[DFT-PBEsol] lithium yttrium platinum silicide LiYPtSi (space group F4̄3m): volume per atom = 16 Å^3/atom
[PET-OMat-S+D3(BJ) (machine-learned potential)] Au₂RbCsTe₂Se₄ (space group C2), -0.5% [100] uniaxial strain: volume per atom = 31 Å^3/atom
[DFT-PBEsol] YbAg2Si2 (space group Fmmm): volume per atom = 18 Å^3/atom
[LDA+U] ZnAu₂SiTe₄ (space group I4̄2m): volume per atom = 28 Å^3/atom
[DFT-PBEsol] V-Ni compound VNi₅ (space group Cmmm): volume per atom = 11 Å^3/atom
[optPBE-vdW] TiHf₂S₂Se₄ (space group C2/m): volume per atom = 24 Å^3/atom
[HISS] Nb7Ge (space group Pm-3): volume per atom = 18 Å^3/atom
[DFT-PBEsol] Ca-Ni-Al compound CaNi₃Al₂ (space group P6/mmm): volume per atom = 15 Å^3/atom
[MACE-MPA-0 (machine-learned potential)] lutetium lead oxide Lu₆Pb₃O₂ (space group I4/mmm): volume per atom = 24 Å^3/atom
[DFT (r2SCAN)] MgCdSSe (space group R3m): volume per atom = 26 Å^3/atom
[DFT (r2SCAN)] In5PSb4 (space group Imm2): volume per atom = 33 Å^3/atom
[r2SCAN+D4] strontium bismuth oxide Sr₂Bi₂O₇ (space group Imma), -1% biaxial strain parallel to (010): volume per atom = 15 Å^3/atom
[DFT-PBEsol] Ba2BeN2 (space group I4/mmm), -0.75% uniaxial strain along [100]: volume per atom = 20 Å^3/atom
[r2SCAN+SOC] Ag-Al compound Ag₈Al (space group I4/mmm), +3% biaxial strain parallel to (110): volume per atom = 17 Å^3/atom
[DFT (r2SCAN)] Pt-Rh compound Pt₃Rh (space group Pm3̄m): volume per atom = 15 Å^3/atom
[DFT (LDA)] Ni-In compound Ni₂In₃ (space group P3̄m1), -0.8% [112̄0] uniaxial strain: volume per atom = 17 Å^3/atom; vs experiment: unstrained Ni2In3 (P-3m1): volume = 17.65 Å³/atom (diffraction)
[PET-OMAD-S (machine-learned potential)] Ga₄PAs₂Sb (space group P4̄m2): volume per atom = 23 Å^3/atom
[DFT (r2SCAN)] bismuth oxytelluride (space group I4/mmm), -1.6% biaxial strain parallel to (001): volume per atom = 20 Å^3/atom
[BEEF-vdW] Hg3SeTe2 (space group I-4m2), -2.25% uniaxial strain along [100]: volume per atom = 36 Å^3/atom
[DFT (LDA)] rubidium silver fluoride Rb₃AgF₄ (space group Immm): volume per atom = 19 Å^3/atom
[PET-OMat-S (machine-learned potential)] bismuth chromite (space group R3̄c) (remark: not the ground state): volume per atom = 12 Å^3/atom; vs experiment: BiCrO3 (C2/c): volume = 11.77 Å³/atom (50 K, diffraction)
[DFT-PBEsol] AuZrPO5 (space group C2/c): volume per atom = 14 Å^3/atom
[r2SCAN+D3(BJ)] ZrClBr2 (space group Ama2): volume per atom = 30 Å^3/atom
[hybrid DFT (HSE06)] barium indium antimonide BaIn₂Sb (space group P4mm): volume per atom = 34 Å^3/atom
[hybrid DFT (HSE06)] Nb-Au compound NbAu₃ (space group Pmmn): volume per atom = 17 Å^3/atom
[r2SCAN+SOC] zinc(II) oxide (space group P3m1): volume per atom = 12 Å^3/atom; vs experiment: ZnO (P63mc): volume = 11.80 Å³/atom (diffraction)
[PET-OMat-S (machine-learned potential)] SrPtO3 (space group Imma): volume per atom = 13 Å^3/atom
[DFT-PBEsol] ZnCu₂GeSe₂Te₂ (space group Fmm2): volume per atom = 24 Å^3/atom
[hybrid DFT (HSE06)] Nb2MoAu (space group P4/mmm): volume per atom = 17 Å^3/atom
[PET-OMat-S (machine-learned potential)] barium lead sulfide Ba₂PbS₃ (space group P3̄m1): volume per atom = 31 Å^3/atom
[PET-OMAD-S (machine-learned potential)] Cd5SSeTe3 (space group R3m), -1.6% uniaxial strain along [0001]: volume per atom = 31 Å^3/atom
[r2SCAN+D3(BJ)] ZrSnS3Te (space group P3m1): volume per atom = 25 Å^3/atom